Calculated properties

* AuAgSb4 [P2/m]: optB86b-vdW density of states within about 0.2 eV of the Fermi level 0.541 states/eV per atom
* ScRhNiHg [F-43m]: r2SCAN density 10.71 g/cm³, mean distance to the nearest neighbour 2.737 Å, lattice constant a 6.321 Å, mean distance from the Hg site to its 8 nearest neighbours 2.737 Å
* NbSnSe2 [P-6m2]: r2SCAN lattice constant a 3.452 Å, lattice constant c 9.195 Å, density 6.465 g/cm³, mean distance to the nearest neighbour 2.680 Å, mean distance from Nb to its 6 nearest neighbours 2.595 Å
* CaLaIrGa [Amm2]: r2SCAN electron-phonon coupling constant λ 0.461, electrons' mean free path at 300 K 3.851 nm
* B2CS [I-42d]: r2SCAN hole mass (harmonic mean over directions) 0.327 m_e
* BaAg3Ge [I4mm]: HSE06 bulk modulus 52 GPa
* MgHfCoGa [F-43m]: HSE06 Poisson's ratio (Hill average) 0.328, longitudinal speed of sound in a polycrystal 4.590 km/s, transverse speed of sound in a polycrystal 2.321 km/s, elastic Debye temperature 309.4 K
* TaNb2Mo2Rh [I4mm], external pressure of 12 GPa: N12 density of states within about 0.4 eV of the Fermi level 0.683 states/eV per atom
* Bi2SnTe [I-42d]: r2SCAN density of states within about 0.2 eV of the Fermi level 0.554 states/eV per atom
* BaNiSe3 [P63/mmc]: HSE06 calculated band gap 0.00 eV
* ordered Ba0.5Ca0.5F2 [I41/amd]: HSE06 lowest optical phonon at the zone centre (negative if imaginary) 20.81 cm⁻¹
* Nb2TiMo4 [R3m]: PBEsol volume 15.9 Å³/atom
* ordered KSi0.5Ge0.5H3 [Pm]: PBEsol+D3 energy of formation -0.16 eV/atom
* Ta4HfNb3C4 [P1]: r2SCAN longitudinal speed of sound in a polycrystal 5.781 km/s, transverse speed of sound in a polycrystal 3.178 km/s, elastic Debye temperature 435.6 K
* HfPdNiGa [F-43m]: PBEsol density of states within about 0.2 eV of the Fermi level 0.635 states/eV per atom, mean Fermi velocity 3.991 10⁵ m/s, Drude plasma energy (mean over directions) 4.399 eV, resistivity times mean free path, ρλ (mean over directions) 10.88 10⁻¹⁶ Ω m²
* Pb2SnS2Se [I4/mmm]: PET-MAD-S 1.6 (machine-learned potential) energy of formation -0.61 eV/atom
* Sn2Au4SbBi [I4/mmm]: rMS-RPBEl (remark: doubtful: it includes the strain energy of another functional's geometry) energy of formation -0.11 eV/atom
* Lu2NSeF [C2/m]: r2SCAN+SOC energy of formation -2.61 eV/atom
* CuC2N3 [Cmcm], +2% biaxial strain parallel to (010): HISS calculated smallest direct gap 4.647 eV
* AsP [P-3m1], at 2 GPa: rVV10 calculated band gap 0.00 eV; vs observed: P0.5As0.5 (alloy, Cmce) at ambient pressure: band gap = 0.26 eV (absorption edge from polarised infrared reflection)
* Fe2Co3Sn [P-3m1]: TM volume 12.5 Å³/atom
* Ca5As8 [C2/m]: r2SCAN (remark: doubtful) static permittivity 17.6
* ZrCu2Sn [Fm-3m]: HSE06 density of states within about 0.2 eV of the Fermi level 0.343 states/eV per atom, mean Fermi velocity 5.608 10⁵ m/s, shear modulus (Hill average) 35.39 GPa, Young's modulus (Hill average) 96.87 GPa, elastic constant C11 153.3 GPa, elastic constant C12 107.7 GPa
* Ni4MnGe3 [Im-3m]: optB86b-vdW (remark: not the ground state) net moment 0.48 μB/atom